Pd$_{6}$SiAs (Pmc2$_{1}$), interstitial He | MS2 (remark: in a cell of 16 atoms) | binding energy for single-He insertion -2.49 eV | ΔV$_{rel}$(He_i) 8.4 Å³
Cs$_{2}$Be$_{17}$NiHf$_{18}$SnTe$_{17}$ (C2) | r2SCAN+rVV10 | average surface energy of the equilibrium crystal shape 0.35 J/m² | Wulff area fraction of the main facet family 74 % | flatness of the equilibrium crystal habit 6.7 | elongation ratio of the Wulff shape 1.02 | ECS sphericity 0.55 | energy of formation for a particle 5 nanometres in size -0.517 eV per atom
CuVO$_{3}$ (R3c) | r2SCAN+U | largest atomic magnetic moment 0.70 μB | magnetic polarization J 0.00 T | abs((N_↑ − N_↓)/(N_↑ + N_↓)) at E$_{F}$ 100 %
Ni12In10SnBi3 (R3m), (0001) surface, slab: large | the study of adsorption in BEEF-vdW (on RPBE's structures) | BEEF-vdW ensemble spread of the C* binding energy 0.32 eV | standard deviation σ$_{BEEF}$ of the binding energy of adsorbed CH$_{3}$ 0.13 eV | Bayesian error estimate (BEEF-vdW) for the difference in carbon and CH$_{3}$ adsorption energies 0.35 eV
berndtite (SnS$_{2}$) (P$\bar{3}$m1) | r2SCAN+rVV10 | sliding barrier ΔE$_{slide}$ 1.72 meV/Å^2 | interlayer slip barrier (harder-to-shear interface if there are two) 1.72 meV/Å^2
LiFePO4 (Pnma) | HSE | volume 10.4 A^3/atom; vs experiment: volume 10.41 Å³/atom (293 K, diffraction)
Ag$_{2}$CdSiSe$_{3}$S (Cm) | HSE06+D3 | volume 23.8 A^3/atom
KNi$_{10}$Ge$_{5}$ (P4/m) | r²SCAN (remark: the magnetic order is undecided) | largest atomic magnetic moment 0.11 μB | magnetic polarization J 0.03 T | abs((N_↑ − N_↓)/(N_↑ + N_↓)) at E$_{F}$ 57 % | magnetic energy difference ΔE = E$_{other}$ − E$_{FM}$ (lowest-energy other order) 2 meV per magnetic atom
Hf$_{5}$As$_{4}$ (P6$_{3}$/mcm), (10$\bar{1}$1) face | r²SCAN | E$_{vac}$ − E$_{F}$ 3.80 eV
Ca$_{3}$HfSnO$_{7}$ (Cc), (1 1 0) face | r²SCAN | surface energy σ 1.32 J/m²
MgAlGe (Pnma), (2 1 0) face, slab: large | RPBE | ΔE_Cl (RPBE) -1.38 eV | ΔE_OH* (RPBE) -1.30 eV | Cl adsorption energy minus OH adsorption energy (RPBE) -0.07 eV
TaW8Re4Si26 (I4/m) | r²SCAN | density 9.98 g/cm³ | formation energy with respect to competing phases 41 meV/atom | E$_{coh}$ per atom 6.03 eV per atom | density of states at the Fermi level 0.22 per eV per atom